DFT results

| compound | space group | system | theory | remark | result | observed |
|---|---|---|---|---|---|---|
| potassium radium mercury arsenide (KRaHgAs) | F-43m, cubic | - | r2SCAN+rVV10 | - | volume 33 Å³ per atom | - |
| In2S3 | R-3c | - | AMSET without the carriers' screening of phonons (r2SCAN's bands fitted to HSE06's, with spin-orbit coupling) | - | mobility of electrons at 300 K by AMSET 478 cm²/(V s); peak power factor with electrons at 300 K by AMSET 2.2 μW/(cm K²); Seebeck coefficient with 10¹⁹ electrons per cm³ at 300 K by AMSET -70 μV/K; peak figure of merit with electrons at 300 K for an assumed lattice 0.06; mobility of electrons at 300 K by AMSET along the second-best axis 479 cm²/(V s); rate at which polar phonons scatter electrons in the pure crystal at 300 K 31.0 per ps | In2S3 (β, I41/amd): electron mobility = 17.6 cm²/(V s) (298 K, n-type, highest reported value) |
| ordered Cd0.5Zn0.5Ga | P42/mnm, tetragonal | - | r²SCAN | - | formation energy 0.2 eV per atom | - |
| CuNb3O8 | P21/c | (10-2) surface | r²SCAN | - | surface energy 0.9 J/m² | - |
| barium iron molybdenum oxide (Ba3FeMo2O9) | P4/mmm, tetragonal | - | r²SCAN | - | shear modulus 95 GPa; Young's modulus 239 GPa | - |
| CuIn5Te8 | I-4m2 | temperature: 600, bands: hse06, carriers: holes, doping: 19 | perturbation theory (r2SCAN) | - | electronic permittivity, as AMSET was given it 9.9 | - |
| radium strontium lead telluride (RaSr2PbTe4) | Pmmm, orthorhombic | - | r²SCAN | - | bulk modulus 34 GPa | - |
| yttrium aluminum oxide (Y4Al4O11) | P1, triclinic | - | at 0 K, r2SCAN | - | largest clamped Pockels coefficient r 2.36 pm/V; largest clamped n³r over the permittivity along the field 1.24 pm/V; clamped n³r in the best direction 21.9 pm/V | - |
| zinc nickel titanium oxide (Zn2NiTi3O9) | P-3, trigonal | - | r²SCAN | - | formation energy -2.6 eV per atom | - |
| K3BaSi8 | P6/mmm | - | r²SCAN | - | formation energy -0.1 eV per atom | - |
| KBiO3 | R-3c | - | r²SCAN | - | net magnetic moment 0.0 μB per atom | - |
| zinc platinum oxide (ZnPtO2) | P-4m2, tetragonal | temperature: 300 | r²SCAN | - | share of the heat-carrying phonons' scattering that is by four-phonon collisions at 300 K by the Boltzmann equation in r2SCAN 9.0 %; free path beyond which half of the heat is carried at 300 K by the Boltzmann equation in r2SCAN 66.5 nm | - |
| WMoB4 | Pmmn | - | r²SCAN | - | bulk modulus 309 GPa | - |
| intermetallic Pr2ZnSn4 | Pnma, orthorhombic | - | r2SCAN, for the best-conducting or the mean polarisation | - | energy of the lowest plasmon for the best-conducting or the mean polarisation 13.82 eV | - |
| ordered Hf0.5Ti0.5N | R-3m, rhombohedral | - | Ziman's formula (on r2SCAN's electron-phonon coupling, with PBEsol's spin-orbit correction) | - | rise of the phonon-limited resistivity with temperature at 300 K in r2SCAN, with any correction for spin-orbit coupling 0.411 % per K | - |
| thallium praseodymium telluride (TlPrTe2) | R-3m, rhombohedral | - | HSE06 | 4f levels left out | theoretical least direct gap 1.83 eV; theoretical band gap with spin-orbit coupling 0.87 eV | - |
| Li3Ti4Ni4In3Sn | R3m, rhombohedral | - | r2SCAN+rVV10 | - | volume 15 Å³ per atom | - |
| MoSb2O6 | P-1 | - | r2SCAN+rVV10 | - | shear modulus 39 GPa; Young's modulus 94 GPa | - |
| Hg3S2O7 | C2/c, monoclinic | - | HSE06 | - | theoretical least direct gap 3.03 eV; theoretical band gap with spin-orbit coupling 3.08 eV | - |
| LaRu2IrB2 | Cmmm | - | a learned potential, on a structure that the potential relaxed and DFT didn't | - | volume by a learned potential, on a structure that it relaxed and DFT didn't 13.47 Å³ per atom; formation energy by a learned potential, on a structure that it relaxed and DFT didn't -0.516 eV per atom; energy above rivals by a learned potential, on a structure that it relaxed and DFT didn't 20 meV per atom | - |
| SnSbAs | P4/nmm, tetragonal | - | r²SCAN | - | volume 26 Å³ per atom | - |
| GeSe | R3m, rhombohedral | - | r²SCAN | - | volume 24 Å³ per atom | GeSe (Pnma): volume = 22.57 Å³/atom (diffraction) |
| manganese cobalt boride (Mn2CoB2) | Cmmm, orthorhombic | - | r²SCAN | - | bulk modulus 220 GPa | - |
| gamma-Ti3O5 | - | - | r2SCAN+U | the magnetic order is undecided | largest atomic moment 0.61 μB; magnetisation 0.27 T; lead of parallel spins over the best other order 1 meV per magnetic atom | - |